Simulation summary

Hf₂BBi (0001) [No. 194] / r2SCAN / specific surface energy 1.28 J/m²
Ag2GaAlO4 [P-3m1], temperature: 300, carriers: holes, doping: 19 / r2SCAN / best-to-worst-axis S²σ ratio at room temperature from AMSET, at the hole concentration that maximises the best-axis S²σ 2.1 / figure of merit zT at room temperature and optimal hole doping, using an assumed value of κ_l 1.04 / hole deformation potential 3.7 eV / clamped-ion permittivity ε_∞ used for AMSET transport calculations 5.4 / static dielectric constant ε_s (AMSET input) 10.3 / effective polar optical phonon energy ħω_po 60 meV
ZrCu₂Li₂Se₄ [No. 12] / r2SCAN+rVV10 / particle elongation (Gibbs–Wulff construction) 1.26 / degree of flatness of the equilibrium particle shape 1.96 / largest {hkl} Wulff area fraction 40 % / surface energy weighted by Wulff facet area fractions 0.40 J/m² / energy of formation of a 5 nm nanocrystal -0.980 eV per atom / degree of sphericity of the equilibrium crystal habit 0.807
ordered Na₂Se₀.₅S₀.₅ [No. 123] / HSE06 / theoretical energy gap 3.24 eV
Ag₄Ga₃CrS₈O₃₂ [No. 12] / r2SCANh (remark: the magnetic order is undecided) / magnetic moment per atom 0.06 μB/atom
Sn₁₅Cu₄₈Re [No. 42], spin-restricted / r2SCAN / calculated density 9.34 g/cm³ / E_coh 3.74 eV per atom / density of states at the Fermi level 0.318 per eV per atom
ZnBe₃Ti₂ [No. 194] / r2SCAN / B_0 127 GPa
InZr₂N (202̄1) [No. 194] / r2SCAN / specific surface energy 1.57 J/m²
Be₁₆Zn₁₆Te₃₁Se (100) [No. 44] / r2SCAN / specific surface energy 0.46 J/m²
Cr₅N₆ [No. 193], Si interstitial defect (Siᵢ) / r2SCAN (remark: may include the filling of a band) / binding energy of a single interstitial Si atom 0.49 eV
RuNiLu (011) [No. 74] / r2SCAN / adsorption energy of the undissociated H₂O molecule with the r²SCAN meta-GGA -1.13 eV
Bi₂GeTe₄ [No. 166] / evGW0 from r2SCAN / minimum vertical QP gap in eigenvalue-only self-consistent GW with fixed W (evGW0) 1.05 eV [expt.: band gap 0.23 eV]
CsCl-type GaRh (211) / r2SCAN / workfunction 4.70 eV
Sn₇NiBa₂₄O₄₀ (021) [No. 82] / r2SCAN / specific surface energy 0.62 J/m²
SnHgAg₂Te₂Se₂ (203) [No. 1] / HSE06, as a correction to r2SCAN+rVV10 (remark: a learned potential puts a cut that couldn't be used 0.09 J/m² lower) / ionization energy of the lowest-energy surface (HSE06) 5.54 eV / electron affinity χ calculated with HSE06 4.92 eV
FeB-type MnB [Pnma] / r2SCAN / theoretical energy gap 0.00 eV [expt.: band gap 0 eV (a metal, no gap)]
ordered Hf₀.₅Ti₀.₅N [No. 123], dilute H impurity / r2SCAN / solution energy of H on the N site -0.15 eV / N-site substitutional solution enthalpy of H at solute saturation 0.27 eV / misfit volume of substitutional hydrogen on the nitrogen sublattice -0.5 Å3
Cu₂Y₇Te₂ [No. 44] / r2SCAN / shear modulus of elasticity 32 GPa / elastic modulus 82 GPa
SrGeO3 [P-1] / r2SCAN / volume 15.1 Å^3/atom [expt.: volume 15.06 Å³/atom (diffraction)]
AgZn2AlSe4 [I-4] / r2SCAN / heat of formation -0.78 eV per atom
calcium orthogermanate [No. 227] / r2SCAN / B_0 139 GPa
barium metatantalate [No. 51] / HSE06 / volume 14.1 Å^3/atom
Ru₃Sr₄O₁₀ [No. 64] / r2SCAN / calculated density 6.20 g/cm³ / energy relative to the most stable decomposition products -1 meV per atom / E_coh 5.38 eV per atom / density of states at the Fermi level 0.16 per eV per atom
La2NiGaSi2 [Imm2] / r2SCAN / particle elongation (Gibbs–Wulff construction) 1.14 / degree of flatness of the equilibrium particle shape 1.029 / surface energy weighted by Wulff facet area fractions 1.12 J/m² / energy of formation of a 5 nm nanocrystal -0.596 eV per atom / degree of sphericity of the equilibrium crystal habit 0.93